Simulation summary

- HgBe4SSe4 (R3m): DFT-r2SCAN computed band-gap energy 1.0 eV
- TaMo (Cmme): r2SCAN+SOC computed band-gap energy 0.0 eV
- tetragonal CGe2Si5 (I-42m), applied [110]–[001] shear of +1.5%: DFT-HSE06 computed band-gap energy 0.7 eV
- orthorhombic Ti3GeO8 (Pmmm), same cell size and shape as Sn3GeO8: GW (G0W0@r2SCAN) computed band-gap energy 2.2 eV
- BaSrAgBi (F-43m): DFT-HSE06 computed band-gap energy 0.3 eV
- orthorhombic LiLu2O3H (Immm): DFT-PBEsol computed band-gap energy 1.9 eV
- rhombohedral HfZrCS (R3m): HSEsol+SOC computed band-gap energy 0.0 eV
- rhombohedral HfHgSe2 (R-3m), same cell size and shape as HfHgS2: DFT-HSE06 computed band-gap energy 0.2 eV
- trigonal Ag2ZnGa2 (P-3m1): DFT-HSE06 computed band-gap energy 0.0 eV
- tetragonal NbMo3 (P42/mmc): DFT-PBEsol computed band-gap energy 0.0 eV
- cubic Sr4In6O12Te (I-43m): DFT-HSE06 computed band-gap energy 2.1 eV
- trigonal Cd2MgSeTe2 (P3m1): revTPSS computed band-gap energy 0.7 eV
- TiAgCu4 (F-43m): DFT (LDA) computed band-gap energy 0.0 eV
- monoclinic Ag2CdSiSe3Te (Cm), biaxially strained by -3% in the (100) plane: DFT-HSE06 computed band-gap energy 1.2 eV
- tetragonal Fr2ZnF4 (I4/mmm): SCAN+rVV10 computed band-gap energy 4.9 eV
- tetragonal BiAlO3 (P4mm): DFT-r2SCAN computed band-gap energy 2.3 eV
- trigonal Na2TeI6 (P-31m), same cell size and shape as Ag2TeI6: DD-RSH-CAM computed band-gap energy 3.0 eV
- tetragonal Y2BiO2 (I4/mmm), under uniaxial strain of +3% in the [100] direction: r2SCAN+SOC computed band-gap energy 0.0 eV; vs measured: unstrained Y2BiO2 (I4/mmm): band gap 0 eV (a metal, no gap)
- Ga5P2As3 (C2): DFT-r2SCAN computed band-gap energy 1.5 eV; vs measured: GaAs0.6P0.4 (alloy, F-43m): band gap 1.91 eV (300 K)
- monoclinic Cd2SrWO6 (C2/m): SCAN+rVV10 computed band-gap energy 2.3 eV
- tetragonal NbRh2Hg (I4/mmm), biaxially strained by -2% in the (001) plane: DFT-HSE06 computed band-gap energy 0.0 eV
- monoclinic Ag3GaP2O8 (C2/m), same cell size and shape as Na3GaP2O8: DFT-HSE06 computed band-gap energy 3.3 eV
- HgZn5Te6 (P3m1): DFT-HSE06 computed band-gap energy 1.4 eV
- AlB2-type VB2: HSE12s computed band-gap energy 0.0 eV; vs measured: band gap 0 eV (a metal, no gap)
- rhombohedral Tl2SnPbBr6 (R3): GLLB-SC computed band-gap energy 3.4 eV
- CoPt2 (Immm): DFT-HSE06 computed band-gap energy 0.0 eV
- Mg2BeHgS4 (R3m): DFT-HSE06 computed band-gap energy 2.2 eV
- trigonal AgSnGaF6 (P312): GLLB-SC computed band-gap energy 4.8 eV
- rhombohedral BeCd2ZnTe4 (R3m): HISS computed band-gap energy 2.3 eV
- orthorhombic HgBe3S2Se2 (Pmm2), (001) biaxial strain, ε_∥ = +1.6%, ε_⊥ = 0: GW (G0W0@PBE) computed band-gap energy 2.4 eV
- monoclinic SrH2CaO2BrCl (Cm), same cell size and shape as SrH2PbO2BrCl: evGW0@r2SCAN computed band-gap energy 7.4 eV
- B1 AlN: MN12-SX computed band-gap energy 6.7 eV; vs measured: AlN (phase not stated): band gap 6.2 eV (298 K, second group's measurement, ±0.1 eV, optical absorption)